Calculated properties

HSE06+D3 predicts that monoclinic Ga4TeS3 (No. 6) ([100]–[010] shear strain: +3.38%) has a computed lowest direct band-gap energy E_dir of 2.002 eV, an orientationally averaged effective hole mass (harmonic average) of 0.476 m0, a total energy per atom referenced to zero strain of 3.153 meV atom⁻¹ and a shear stress component of 1.218 GPa.
r2SCAN+D3(BJ) gives tetragonal TlAgNaPO4 (No. 82) a computed lowest direct band-gap energy E_dir of 3.084 eV.
GLLB-SC predicts that monoclinic I2Br (No. 5) (-0.5% [100] uniaxial strain) has a computed lowest direct band-gap energy E_dir of 2.472 eV.
DFT (r2SCAN) predicts that W2CrSe4Te2 (P3m1) (+1.5% biaxial strain in the (0001) plane) has a computed lowest direct band-gap energy E_dir of 0.654 eV.
hybrid DFT (HSE06) gives La3CuO6 (P2/m) a computed lowest direct band-gap energy E_dir of 2.440 eV.
DFT (LDA) predicts that monoclinic C18H12N2Te2 (No. 5) has a computed lowest direct band-gap energy E_dir of 2.332 eV.
hybrid DFT (HSE06) predicts that Y2S2Te (Immm) has a computed lowest direct band-gap energy E_dir of 2.940 eV.
BEEF-vdW gives tetragonal CuThNO (No. 129) a computed lowest direct band-gap energy E_dir of 0.652 eV.
hybrid DFT (HSE06) gives Sr4SeTe3 (Cmmm) (+2.4% uniaxial strain along [100], other dimensions held) a computed lowest direct band-gap energy E_dir of 2.483 eV, an orientationally averaged effective hole mass (harmonic average) of 0.407 m0, a total energy per atom referenced to zero strain of 3.825 meV atom⁻¹ and a stress along the uniaxial loading direction (positive for tension) of 1.474 GPa.
hybrid DFT (HSE06) predicts that tetragonal AlGaSrS4 (No. 125) has a computed lowest direct band-gap energy E_dir of 4.082 eV and an orientationally averaged effective hole mass (harmonic average) of 0.862 m0.
HSEsol+SOC gives tetragonal InAlAu2Ti2 (No. 115) a computed lowest direct band-gap energy E_dir of 0.872 eV, an orientationally averaged effective hole mass (harmonic average) of 0.969 m0, a G_VRH of 61.28 GPa, an E_Hill of 160.1 GPa, an elastic modulus C11 of 229.6 GPa and an elastic modulus C12 of 76.24 GPa.
DD-r2SCANH gives trigonal AlInBaF6 (No. 149) a computed lowest direct band-gap energy E_dir of 6.914 eV.
hybrid DFT (HSE06) gives hexagonal WSi2 (P6222) (+1.6% uniaxial strain along [1-100]) a computed lowest direct band-gap energy E_dir of 1.059 eV.
r2SCAN+D3(BJ) predicts that tetragonal TlLiNaPO4 (No. 82) has a computed lowest direct band-gap energy E_dir of 4.025 eV.
rVV10 predicts that monoclinic C10H8N3O6V (No. 5) has a computed lowest direct band-gap energy E_dir of 2.847 eV.
optPBE-vdW gives monoclinic AsS2 (No. 12) a computed lowest direct band-gap energy E_dir of 1.280 eV.
mBJ gives triclinic C18H10Cl2O2S2 (No. 2) (under 4 GPa pressure) a computed lowest direct band-gap energy E_dir of 1.612 eV. Measurements on C18H10Cl2O2S2 (P-1) at ambient pressure find an optical gap of 2.08 eV (295 K, optical spectroscopy).
evGW@r2SCAN gives orthorhombic SnLi8GeO8 (No. 38) a computed lowest direct band-gap energy E_dir of 6.798 eV and a median optical transition energy of 13.61 eV.
TPSS gives trigonal Mg5SrP4 (No. 164) a computed lowest direct band-gap energy E_dir of 2.054 eV.
hybrid DFT (HSE06) predicts that triclinic W2BiCuO8 (No. 1) (under 5 GPa pressure) has a computed lowest direct band-gap energy E_dir of 2.007 eV. Experiment gives W2BiCuO8 (P1) at ambient pressure a smallest direct gap of 1.95 eV (powder, optical absorption).
LAK gives monoclinic gallium dibromide (GaBr2) (No. 12) (under 6 GPa pressure) a computed lowest direct band-gap energy E_dir of 3.291 eV.
DD-RSH-CAM gives monoclinic C7H4F2Se (No. 11) a computed lowest direct band-gap energy E_dir of 3.082 eV.
r2SCAN+D3(BJ) gives TeAsCl (P3m1) a computed lowest direct band-gap energy E_dir of 1.326 eV.
hybrid DFT (HSE06) predicts that rhombohedral Sn2Ru3Nb2 (No. 160) has a computed lowest direct band-gap energy E_dir of 1.445 eV.
DD-RSH-CAM predicts that massicot (lead(II) oxide) (+2.4% (100) biaxial strain) has a computed lowest direct band-gap energy E_dir of 3.640 eV. As measured, unstrained PbO (P4/nmm) has a smallest direct gap of 2.84 eV (300 K, optical absorption).
MGGAC predicts that trigonal AlGa4BAs6 (No. 156) has a computed lowest direct band-gap energy E_dir of 0.785 eV.
r2SCAN+rVV10 gives triclinic C24H18N6 (No. 2) a computed lowest direct band-gap energy E_dir of 0.235 eV.
mBJ predicts that C40 CrSi2 (P6222) (+1% uniaxial strain along [11-20]) has a computed lowest direct band-gap energy E_dir of 0.704 eV. Experiment gives unstrained CrSi2 (P6222) a smallest direct gap of 0.67 eV (optical absorption).
mBEEF gives BeZn4S5 (R3m) a computed lowest direct band-gap energy E_dir of 3.356 eV.
HSE06+D3 gives rhombohedral TiSHBr (No. 160) a computed lowest direct band-gap energy E_dir of 2.229 eV and a median optical transition energy of 5.433 eV.
DFT (r2SCAN) predicts that MgZnO2 (Pm) has a computed lowest direct band-gap energy E_dir of 2.495 eV. As measured, MgZnO2 (alloy, P63mc) has a band gap of 4.5 eV (film).
M06-HF predicts that stannite Cu2ZnSiTe4 (I-42m) has a computed lowest direct band-gap energy E_dir of 6.038 eV. Experimentally, it has a band gap of 1.47 eV (tetragonal).